DFT results

[PBE0] Pb5S2I6 (C2/m, #12), geometry: r2SCAN-rVV10: computed min. direct gap = 3.10 eV; vs measured: optical gap 2.0 eV (single crystal, 298 K, approximate value, reflectance)
[optB86b-vdW, Reuss's bound, as under hydrostatic pressure] alpha-antimony telluride: bulk modulus B = 34 GPa; vs measured: bulk modulus 36.1 GPa (alpha, rhombohedral, powder, equation of state from earlier experiments)
[revPBE+D3] diopside (CaMgSi2O6) (C2/c): bulk modulus B = 112 GPa; vs measured: bulk modulus 114 GPa (diopside, 298 K, isothermal)
[r²SCAN with independent particles and G0W0's gap] lithium metagermanate (Cmc21, #36), with r2SCAN cell and atomic positions: electronic part of the relative permittivity (εel) = 2.62
[r²SCAN+D3] A15 V3Sn (Pm-3n): lattice parameter a = 4.986 Å; vs measured: a = 4.984 Å (A15)
[optB88-vdW] 1T-ZrS2 (P-3m1): average volume per atom = 22.9 Å³/atom
[PBE0] RuIn3 (P42/mnm, #136): lattice parameter a = 7.005 Å, c lattice constant = 7.266 Å; vs measured: a = 6.995, c = 7.236 Å (powder X-ray diffraction)
[DFT-HSE06] Na2Ti2As2O (I4/mmm): lattice parameter a = 4.057 Å, c lattice constant = 15.267 Å; vs measured: a = 4.07, c = 15.288 Å (anti-K2NiF4 type)
[MACE-MPA-0 (a learned potential that was trained on PBE), at its own relaxed structure and not DFT's] cubic strontium titanate (Pm-3m, #221): average volume per atom = 12.3 Å³/atom; vs measured: volume 11.85 Å³/atom (diffraction)
[r²SCAN+rVV10] antifluorite potassium oxide: lattice parameter a = 6.323 Å; vs measured: a = 6.436 Å (anti-fluorite, 298 K)
[MS2] delafossite palladium cobaltate: elastic tensor component C33 = 613 GPa, elastic tensor component C44 = 66.8 GPa, elastic tensor component C66 = 113 GPa
[optB86b-vdW] cassiterite (tin dioxide) (remark: without LO-TO splitting): maximum zone-center phonon frequency (no LO-TO splitting) = 727 1/cm; vs measured: highest zone-centre phonon 779.5 cm⁻¹ (rutile, powder, 80 K, Raman spectroscopy)
[optB86b-vdW] Th3P4-type Nd3Te4: E_form = -1.48 eV atom⁻¹
[vdW-DF2] ilmenite iron(II) titanate: computed VBM–CBM gap = 0.00 eV
[OFR2] Nb4AlC3 MAX phase: polycrystalline shear modulus G = 150 GPa, polycrystalline Young's modulus E = 370 GPa, Poisson coefficient ν in the isotropic approximation = 0.228, elastic tensor component C11 = 434 GPa, elastic tensor component C12 = 129 GPa, elastic tensor component C13 = 139 GPa; vs measured: shear modulus 127 GPa (413 MAX phase), Young's modulus 306 GPa (413 MAX phase), Poisson's ratio 0.2 (413 MAX phase)
[B3LYP] alpha-strontium metatantalate, with r2SCAN cell and atomic positions: computed VBM–CBM gap = 5.18 eV; vs measured: band gap 4.4 eV (powder, diffuse-reflection absorption spectroscopy)
[vdW-DF3-opt2] CsTa3O6(SeO3)2 (P-3m1, #164): lattice parameter a = 5.573 Å, c lattice constant = 10.429 Å; vs measured: a = 5.515, c = 10.571 Å (293 K, diffraction)
[r²SCAN+D4] L21 Pd2TiSn: lattice parameter a = 6.401 Å; vs measured: a = 6.335 Å (cubic MnCu2Al-type full Heusler, 300 K, powder XRD)
[r²SCAN+rVV10] CaZnOS (P63mc): lattice parameter a = 3.739 Å, c lattice constant = 11.266 Å; vs measured: a = 3.757, c = 11.404 Å
[DFT-PBEsol] kotoite-type magnesium orthoborate: E_form = -2.71 eV atom⁻¹
[DFT-r2SCAN] NaCl-type ytterbium monosulfide: lattice parameter a = 5.550 Å; vs measured: a = 5.691 Å
[PBE+D3] β-silver telluride (P21/c, #14): average volume per atom = 22.1 Å³/atom; vs measured: volume 22.61 Å³/atom (diffraction)
[rVV10] cubic boron arsenide (remark: without LO-TO splitting): maximum zone-center phonon frequency (no LO-TO splitting) = 669 1/cm; vs measured: highest zone-centre phonon 697.7 cm⁻¹ (zinc blende, single crystal, Raman spectroscopy)
[HSE06+D3] mercury telluride (F-43m, #216) (remark: without LO-TO splitting): maximum zone-center phonon frequency (no LO-TO splitting) = 117 1/cm; vs measured: HgTe (zinc blende, F-43m): highest zone-centre phonon 116 cm⁻¹ (film, 1.5 K, resonant Raman scattering)
[vdW-DF-cx] cubic Laves phase LaAl2 (Fd-3m): elastic tensor component C33 = 147 GPa, elastic tensor component C44 = 42.5 GPa, elastic tensor component C66 = 42.5 GPa
[r²SCANh] X2-yttrium orthosilicate (C2/c, #15): electronic part of the relative permittivity (εel) = 3.19; vs measured: electronic permittivity 3.12 (middle principal value, infrared generalized ellipsometry)
[MS2] CdI2-type cobalt(II) bromide (remark: in its own antiferromagnetic order): magnetization M = 0.00 μ_B/atom
[vdW-DF2] Ni3P (I-4): average volume per atom = 12.0 Å³/atom; vs measured: volume 10.98 Å³/atom (diffraction)
[HSEsol] neodymium dititanate (P21, #4) (remark: 4f levels left out): computed VBM–CBM gap = 4.56 eV
[DFT-r2SCAN] GdAlO3 perovskite (Pnma): computed VBM–CBM gap = 4.82 eV; vs measured: optical gap 7.08 eV (host exciton energy)
[RPBE] BaMn2Sb2 (I4/mmm, #139): average volume per atom = 28.5 Å³/atom
[rev-vdW-DF2] ruthenium dioxide (P42/mnm, #136) (remark: the same as without the splitting, since it is a metal in rev-vdW-DF2): highest Γ phonon frequency (with NAC) = 701 1/cm